DFT results

| Formula | Space group | Case | Theory | Remark | Result | observed |
|---|---|---|---|---|---|---|
| Cd₃HgSTe₃ | No. 156 | under uniaxial strain of -1.5% in the [11-20] direction | DFT (r2SCAN) | - | mean lateral strain ε_lat 0.507 % | - |
| Hf₂Ti₂CN₂ | No. 44 | - | DFT (PBEsol) | without LO-TO splitting | top zone-centre optical mode 636 1/cm | - |
| ScPt₂Zn₃ | No. 191 | - | r2SCAN+D3(BJ) | - | near-Fermi-level density of states (DOS, window half-width ≈ 0.2 eV) 0.524 states/eV per atom | - |
| Ba3GaO5 | I4/mcm | - | WC | doubtful: it includes the strain energy of another functional's geometry | formation energy from the elements -2.47 eV atom⁻¹ | - |
| Ga5AlN6 | Cmmm | +2% biaxial strain in the (001) plane | MS-B86bl | - | energy relative to the unstrained structure 8.308 meV atom⁻¹; half-trace of the in-plane stress tensor (compression negative) 6.208 GPa | - |
| BaTiN₂ | No. 122 | - | DFT (PBEsol) | - | V/N 16.7 Å^3/atom | - |
| Cs4PdPtH4 | Cmmm | - | optB88-vdW | - | V/N 26.6 Å^3/atom | - |
| ordered Sc₀.₅In₀.₅N | No. 166 | - | PET-OMAD-S (machine-learned potential) | - | Voigt–Reuss–Hill shear modulus 112.9 GPa; E_VRH 281.3 GPa; single-crystal elastic constant C11 358.2 GPa; single-crystal elastic constant C12 108.6 GPa; single-crystal elastic constant C13 94.47 GPa; single-crystal elastic constant C33 346.1 GPa | - |
| HfRu₂In | No. 123 | - | DFT (r2SCAN) | - | ρ(300 K) 11.1 μΩ cm | - |
| LiRuBi2O6 | R3 | - | DFT (r2SCAN) | not the ground state | Voigt–Reuss–Hill shear modulus 35.43 GPa; E_VRH 92.01 GPa; single-crystal elastic constant C11 162.7 GPa; single-crystal elastic constant C12 90.38 GPa; single-crystal elastic constant C13 32.82 GPa; single-crystal elastic constant C33 96.40 GPa | - |
| SiO₂ | No. 72 | pressurized to 6 GPa | PET-MAD-S 1.6+D3(BJ) (machine-learned potential) | - | lowest zone-center optical phonon frequency (negative if imaginary) 237.8 1/cm | - |
| B2 FeV | - | -2% (001) biaxial strain | DFT (PBEsol) | - | magnetic moment per atom 0.37 μ_B/atom | unstrained FeV (Pm-3m): net moment = 0.41 μB/atom (roughly) |
| NaBrF₂ | No. 194 | - | DFT (r2SCAN) | - | formation energy from the elements -1.83 eV atom⁻¹ | - |
| NiAuSn2 | P-3m1 | - | OFR2 | - | near-Fermi-level density of states (DOS, window half-width ≈ 0.4 eV) 0.447 states/eV per atom; mixing enthalpy with respect to P63/mmc AuSn and P63/mmc NiSn -22.95 meV atom⁻¹ | - |
| Ga₃AlAs₂Bi₂ | No. 25 | - | DFT (r2SCAN) | metallic, and in good metals electrons carry most of the heat; the lattice part leaves out scattering by electrons, so may be too high | lowest zone-center optical phonon frequency (negative if imaginary) 38.11 1/cm; κl,avg (300 K) 14.24 W/mK; average κL at 300 K (isotopically pure) 14.35 W/mK | - |
| CoSnSi | No. 11 | - | SevenNet-0 (machine-learned potential) | without LO-TO splitting | top zone-centre optical mode 412 1/cm | - |
| rocksalt BaO | No. 225 | - | GLLB-SC | - | calculated band gap Eg 4.61 eV | band gap = 3.8 eV (cubic, 300 K) |
| Ti₃NbCu₂ | No. 123 | - | BEEF-vdW | - | near-Fermi-level density of states (DOS, window half-width ≈ 0.2 eV) 1.585 states/eV per atom | - |
| Ta₃W₂Cu | No. 123 | - | DFT (r2SCAN) | - | near-Fermi-level density of states (DOS, window half-width ≈ 0.4 eV) 0.819 states/eV per atom | - |
| AlBN₂ | No. 8 | - | hybrid DFT (HSE06) | - | calculated smallest direct gap 4.805 eV | - |
| Ta₃Rh₅ | No. 65 | -1.6% (001) biaxial strain | hybrid DFT (HSE06) | - | lowest zone-center optical phonon frequency (negative if imaginary) 96.17 1/cm | - |
| CoPdAs | No. 216 | - | r2SCAN+rVV10 | doubtful: a missing or small moment may come from starting with too little spin, or none | formation energy from the elements -0.06 eV atom⁻¹ | - |
| ScInAu₂O₆ | No. 10 | - | DFT (r2SCAN) | - | V/N 13.1 Å^3/atom | - |
| Mg2ZnAl6 | C2/m | - | PET-MAD-S 1.6 (machine-learned potential) | without LO-TO splitting | top zone-centre optical mode 369 1/cm | - |
| PtNiSe₄ | No. 10 | constrained to the PtNiS₄ lattice | HSE06+D3(BJ) | - | calculated band gap Eg 0.00 eV | - |
| TiMoGe2 | Imm2 | - | WC | - | near-Fermi-level density of states (DOS, window half-width ≈ 0.2 eV) 0.722 states/eV per atom; mean magnitude of the group velocity on the Fermi surface 3.740 10⁵ m/s | - |
| LaIr₂B₂N | No. 139 | under uniaxial strain of +1.6% in the [001] direction | SevenNet-0 (machine-learned potential) | - | lowest zone-center optical phonon frequency (negative if imaginary) 66.49 1/cm | - |
| AuZn | Pmma | on the lattice of AuAg | PBEsol+D3(BJ) | - | calculated band gap Eg 0.00 eV | unstrained AuZn (CsCl type, Pm-3m): band gap = 0 eV (a metal, no gap) |
| Sc₆Sn₂SiTe₃ | No. 12 | pressurized to 2 GPa | hybrid DFT (HSE06) | - | near-Fermi-level density of states (DOS, window half-width ≈ 0.4 eV) 0.170 states/eV per atom | - |
| beta-MoGe2 | I4/mmm | - | DFT (PBEsol) | - | V/N 14.8 Å^3/atom | MoGe2 (Pnma): volume = 15.65 Å³/atom (diffraction) |
| CsTlIn₂I₄ | No. 10 | - | LAK | doubtful | conduction-band effective mass 0.36 m_0 | - |
| MnGa2Se4 | I-4 | -2.4% biaxial strain in the (001) plane | B3LYP | - | magnetic moment per atom 0.71 μ_B/atom | - |